the (100) monoclinic TiHfGe₂Si₂ surface [C2, monoclinic] (4.4-Å-thick slab) was studied in RPBE, where its WF equals 4.00 eV.
Within r²SCAN+D3(BJ), rhombohedral Ga₂LiNaCs₄Cl₁₂ [R3m, rhombohedral] (remark: doubtful: it includes the strain energy of another functional's geometry) is found to have a formation energy per atom of -1.97 eV/atom.
Within DFT (PBE), the (010) monoclinic SnGeS₂ surface [Cm, monoclinic] (4.0-Å-thick slab) is found to have an average distance from each atom to its closest neighbor of 2.500 angstrom, a slab thickness between the outermost nuclei of 2.186 angstrom and a shortest interatomic distance of 2.453 angstrom.
A thin film exposing the (001) face of In (indium metal) (~12 Å thick, outermost In replaced by Sc) was studied in DFT (PBE) (remark: doubtful), where its average DOS within approximately ±0.2 eV of the Fermi level equals 1.156 states/eV per atom.
tetragonal Ag₂S (silver(I) sulfide) [P4₃2₁2, tetragonal] was studied in DFT-LDA, where its average DOS within approximately ±0.4 eV of the Fermi level equals 0.181 states/eV per atom.
The (11-20) surface of CuPt-ordered GaAlAs2 [R3m] (8.1 Å film) was studied in PBE+D3(BJ) (remark: doubtful: it includes the strain energy of another functional's geometry), where its surface energy γ equals 0.86 J/m^2.
Within DFT (PBEsol), monoclinic ZrCl₄ (zirconium chloride) [P2/c, monoclinic] (remark: doubtful: it includes the strain energy of another functional's geometry) is found to have a formation energy per atom of -1.90 eV/atom. In experiments on it, the formation enthalpy is -980.52 kJ/mol (polycrystal, 298.15 K, chlorination calorimetry).
A neutral S vacancy in Hf2S [P63/mmc] (24-atom cell) was studied in DFT (PBE), where its average DOS within approximately ±0.4 eV of the Fermi level equals 0.482 states/eV per atom.
Within PET-OMAD-S (machine-learned potential), cubic KNbO₃ (potassium metaniobate) [Pm3̄m, cubic] is found to have an atomic volume of 12.7 Å3/atom. As measured, KNbO3 (P4mm) has a volume of 12.98 Å³/atom (diffraction).
Ti₂InN MAX phase was studied in DFT (PBE), where its average DOS within approximately ±0.4 eV of the Fermi level equals 0.553 states/eV per atom.
Within r²SCAN+D3(BJ), H4SnN2F2 [C2/m] is found to have a unit cell dimension a of 10.64 angstrom, a cell parameter along the b axis of 3.263 angstrom, a lattice parameter c of 4.973 angstrom, a mass density of 3.805 g/cm³, an average distance from each atom to its closest neighbor of 1.310 angstrom and a β angle of the conventional unit cell of 107.5 degrees. When it is measured, a = 10.702, c = 5.05 Å (powder diffraction, on the paper's own axes).
The (010) surface of Ta2NbC3 [Immm] (6.7 Å film) was studied in DFT (PBE), where its WF equals 3.49 eV.